DFT results

Formula, Symmetry, System, Theory, Remark, Result, lab value
Sc3Ru2 intermetallic, No. 176, on the lattice of Lu3Ru2, PBE, doubtful, density of states within about 0.2 eV of the Fermi level 0.574 states/eV per atom, -
Al3P2As, No. 156, -1.5% uniaxial strain along [0001], LDA, -, "energy relative to the unstrained cell 2.166 meV/atom; uniaxial stress, positive in tension -2.223 GPa", -
SnGeSi4, No. 20, -, PET-MAD-S 1.6 (machine-learned potential), -, volume 23 Å³/atom, -
Sb2S3, No. 166, +2.4% biaxial strain in the (0001) plane, PET-OMat-S+D3(BJ) (machine-learned potential), without LO-TO splitting, top optical phonon 268 cm-1, -
NiTa2O6, P-1, "+2% biaxial strain in the (001) plane, other dimensions held", PBEsol, -, mean distance to the nearest neighbour 1.850 Å; shortest distance from Ta to its first shell of neighbours 1.775 Å; longest distance from Ta to its first shell of neighbours 2.299 Å, -
In5GaSe5S, P3m1, -, PBEsol+D3, doubtful: the gap is so narrow that the bands may be inverted, hole mass (harmonic mean over directions) 0.101 m_e, -
yttrium indium scandium nitride (YInSc5N7), No. 8, -, PBE, -, volume 12 Å³/atom, -
ordered LiTa0.5Nb0.5O3, No. 146, -, GW (G0W0@PBE), -, theoretical band gap 5.1 eV, -
Hg2AuBi, F-43m, -, PW91, -, theoretical band gap 0.0 eV, -
Ti2Mo2CN, I-4m2, "+2.4% biaxial strain in the (100) plane, other dimensions held", PET-OMAD-S (machine-learned potential), -, "energy relative to the unstrained cell 17.93 meV/atom; mean in-plane stress, positive in tension 9.444 GPa", -
Co3Ge2, P-6m2, +0.75% uniaxial strain along [0001], optB88-vdW, -, density of states within about 0.2 eV of the Fermi level 0.906 states/eV per atom; spin polarisation near the Fermi level -28.14 %; largest spin moment on one atom 0.740 μB, -
scandium aluminum oxide (ScAlO3), No. 8, -, mBJ, doubtful, mean electron mass 4.04 m_e, -
ordered Sc0.75In0.25N, No. 166, -, r2SCAN, -, volume 12 Å³/atom, -
Cr4OS3Cl4, No. 25, -, rev-vdW-DF2, -, energy of formation -1.1 eV/atom, -
α-AgF2, -, -, r²SCAN+D3(BJ), -, volume 14 Å³/atom, volume 13.80 Å³/atom (diffraction)
ordered Si0.5Ge0.5, No. 53, -, PBE, without LO-TO splitting, top optical phonon 478 cm-1, "Si0.5Ge0.5 (diamond-type random alloy, Fd-3m): highest zone-centre phonon 490 cm⁻¹ (film, 300 K, Raman scattering)"
PbGeCSi, P3m1, -, PW91, doubtful: it includes the strain energy of another functional's geometry, energy of formation 0.7 eV/atom, -
TaNbAsP, Imm2, -3.6% biaxial strain in the (010) plane, optB86b-vdW, -, volume 16 Å³/atom, -
Na2SiO3, No. 36, -1.2% biaxial strain in the (010) plane, PBEsol, -, lattice constant a 10.42 Å; lattice constant b 6.158 Å; lattice constant c 4.761 Å; density 2.653 g/cm³; mean distance to the nearest neighbour 1.843 Å; shortest distance from Si to its first shell of neighbours 1.610 Å, "Na2SiO3 (Cmc21): a = 10.43, b = 6.02, c = 4.81 Å (diffraction, on the paper's own axes); unstrained Na2SiO3 (Cmc21): density 2.614 g/cm³"
Sr2MgWO6, Fm-3m, +1.2% biaxial strain in the (001) plane, r2SCAN, -, "energy relative to the unstrained cell 2.884 meV/atom; mean in-plane stress, positive in tension 3.307 GPa", -
ordered Ge0.25Si0.75, No. 160, -2% biaxial strain in the (0001) plane, PBE, -, "energy relative to the unstrained cell 10.90 meV/atom; mean in-plane stress, positive in tension -4.256 GPa", -
calcium palladium germanide (CaPd2Ge2), No. 139, +3% biaxial strain in the (001) plane, LDA (VWN), -, theoretical band gap 0.0 eV, "unstrained CaPd2Ge2 (I4/mmm): band gap 0 eV (a metal, no gap)"
SnSi4Ge5, Cm, +1.6% uniaxial strain along [001], GFN1-xTB (tight binding), -, "energy relative to the unstrained cell 2.101 meV/atom; uniaxial stress, positive in tension 1.758 GPa", -
HfVSe2Te2, -, "sheet, +2% uniaxial strain along a shortest lattice vector", HSE06, doubtful: this k-mesh is coarse for a metal, work function 5.8 eV, -